Calculated properties

crystal  space group  case  measured  functional  remark  result
titanium dioxide(B)  C2/m, no. 12  uniaxial [010] strain of +3.6%  -  Buckingham (force field)  -  energy relative to the unstrained cell 13.17 meV/atom; uniaxial stress, positive in tension 9.493 GPa
Pt₃In₅Al  P3m1, no. 156  -  -  DFT (PBEsol)  -  lattice constant a 4.415 Å; lattice constant c 11.13 Å; density 10.48 g/cm³; mean distance to the nearest neighbour 2.694 Å; shortest distance from Al to its first shell of neighbours 2.632 Å; longest distance from Al to its first shell of neighbours 2.688 Å
fcc nickel  -  -  Debye temperature = 375 K (fcc, mean value)  RPBE  -  elastic Debye temperature 478.4 K
ordered InP₀.₂₅As₀.₇₅  Amm2, no. 38  -  -  DFT-LDA  -  density 5.593 g/cm³; mean distance to the nearest neighbour 2.564 Å
Ta₄InTe₄Se₄  F4̄3m, no. 216  -  -  r2SCAN meta-GGA  doubtful  density of states within about 0.4 eV of the Fermi level 0.408 states/eV per atom
MnFe  Pm3̄m, no. 221  +3% uniaxial deformation along [111], cell otherwise fixed  -  WC  -  net moment 1.53 μB per atom
MgMnS₂  C2/m, no. 12  +2.25% [001]/[010] shear strain  -  DFT (PBE)  -  mean distance to the nearest neighbour 2.441 Å; shortest distance from Mn to its first shell of neighbours 2.397 Å; longest distance from Mn to its first shell of neighbours 2.591 Å
Li8HfO6  R-3  +2.4% biaxial strain in the (0001) plane  -  HSE06@PBE  -  computed band gap 7.05 eV
aluminum phosphate (AlPO₄)  P6₃mc, no. 186  (0001)-plane biaxial strain: -1.2%  -  PET-OMAD-S (machine-learned potential)  -  energy relative to the unstrained cell 3.205 meV/atom; mean in-plane stress, positive in tension -2.403 GPa
tetragonal germanium dioxide  -  uniaxial [001] strain of -1%  unstrained GeO2 (P42/mnm): volume = 9.20 Å³/atom (diffraction)  rigid-ion Morse (force field)  -  volume 9.4 Å³ per atom
Li₄MoCrO₈  Amm2, no. 38  uniaxial [010] strain of -2.4%  -  DFT (PBE)  -  computed smallest direct gap 2.740 eV
IrMn  P4/mmm, no. 123  uniaxial [110] strain of +1.5%  unstrained IrMn (P4/mmm): volume = 13.53 Å³/atom (diffraction)  MACE-MPA-0 (machine-learned potential)  -  volume 13.8 Å³ per atom
ordered Na₀.₅Li₀.₅AsSe₂  Cm, no. 8  -  -  HSE06@PBE  -  computed smallest direct gap 0.920 eV
ordered ZnS₀.₅Se₀.₂₅Te₀.₂₅  Pmm2, no. 25  -  -  MACE-MPA-0 (machine-learned potential)  without LO-TO splitting  top optical phonon 280 cm⁻¹
LiBaGaF₆  P312, no. 149  -  -  r2SCAN+D3(BJ)  doubtful: it includes the strain energy of another functional's geometry  energy of formation -3.42 eV per atom
Zr₃CN  R3̄, no. 148  -  -  DFT (PBEsol)  -  volume 14.6 Å³ per atom